Calculations on WZrNa2S4 [P-6m2, no. 187] with DFT (PBE) yield a formation energy of -1.0 eV atom⁻¹.
With DFT (PBE), we obtain for ReNBr [P-6m2, no. 187] (remark: doubtful: it includes the strain energy of another functional's geometry) a formation energy of 0.6 eV atom⁻¹.
Calculations on AlNbTiC [P-6m2, no. 187] with r2SCAN meta-GGA (remark: doubtful: it includes the strain energy of another functional's geometry) yield a formation energy of -0.8 eV atom⁻¹.
Calculations on Ta3CP2 [R32, no. 155] with DFT (PBEsol) yield a formation energy of -0.6 eV atom⁻¹.
With RPBE, we obtain for Ge2ScGa3S8 [C222] (remark: doubtful: it includes the strain energy of another functional's geometry) a formation energy of -0.4 eV atom⁻¹.
With DFT-LDA, we obtain for GaCd3C [Pm-3m, no. 221] a formation energy of 0.8 eV atom⁻¹.
With r2SCAN meta-GGA, we obtain for Pb3SnHf2O9 [P4/mmm] (remark: doubtful: it includes the strain energy of another functional's geometry) a formation energy of -2.4 eV atom⁻¹.
With DFT-LDA, we obtain for Si5C3 [P-43m, no. 215] a formation energy of 0.2 eV atom⁻¹.
Calculations on TiNbCaSrO6 [F-43m, no. 216] with DFT (PBE) yield a formation energy of -3.0 eV atom⁻¹.
Calculations on Li2HgSn [F-43m] with AM05 yield a formation energy of -0.4 eV atom⁻¹.
With r2SCAN meta-GGA, we obtain for SnCdAu10 [C2, no. 5] (remark: doubtful: it includes the strain energy of another functional's geometry) a formation energy of 0.0 eV atom⁻¹.
Calculations on Cd2InAl3O8 [Cm] with AM05 (remark: doubtful: it includes the strain energy of another functional's geometry) yield a formation energy of -2.0 eV atom⁻¹.
When PbSe (Fm-3m) is measured, the formation enthalpy is -102.9 kJ/mol, or -0.5332 eV/atom (298 K). Calculations on PbSe [Pm-3m] with LAK (remark: doubtful: it includes the strain energy of another functional's geometry) yield a formation energy of -0.4 eV atom⁻¹.
Calculations on VTaN2 [P-6m2, no. 187] with PET-OMAD-S (machine-learned potential) yield a formation energy of -1.3 eV atom⁻¹.
In the lab, FeCo2Si (Fm-3m) shows a formation enthalpy of -154 kJ/mol (powder, 298 K, high-temperature direct synthesis calorimetry). Calculations on FeCo2Si [Fm-3m, no. 225] with DFT (PBE) yield a formation energy of -0.4 eV atom⁻¹.
When H2NiO2 (P-3m1) is measured, the formation enthalpy is -529.7 kJ/mol (298 K). With SCAN, we obtain for theophrastite (H2NiO2) (started as P-3m1) (remark: doubtful: it includes the strain energy of another functional's geometry) a formation energy of -1.2 eV atom⁻¹.
Calculations on ZrNbTi2Si4 [Pmm2] with PET-OMat-S (machine-learned potential) yield a formation energy of -0.5 eV atom⁻¹.
With DFT (PBE), we obtain for PbGeTi2O6 [I4mm, no. 107] a formation energy of -2.3 eV atom⁻¹.
Calculations on HfFe2C [Fm-3m] with r2SCAN meta-GGA (remark: doubtful: it includes the strain energy of another functional's geometry) yield a formation energy of 1.0 eV atom⁻¹.
Calculations on GeBi2SeTe3 [Imm2, no. 44] with DFT (PBE) yield a formation energy of -0.1 eV atom⁻¹.
Calculations on LiSrAlF6 [P312] with PET-MAD-S 1.6 (machine-learned potential) yield a formation energy of -3.9 eV atom⁻¹.
With PET-OMat-S (machine-learned potential), we obtain for Lu2CH2 [I-4m2, no. 119] a formation energy of -0.2 eV atom⁻¹.
Calculations on Hg4SeTe2S [Aem2] with DFT (PBEsol) yield a formation energy of -0.1 eV atom⁻¹.
With DFT (PBEsol), we obtain for V3MoS8 [C2/m, no. 12] a formation energy of -0.8 eV atom⁻¹.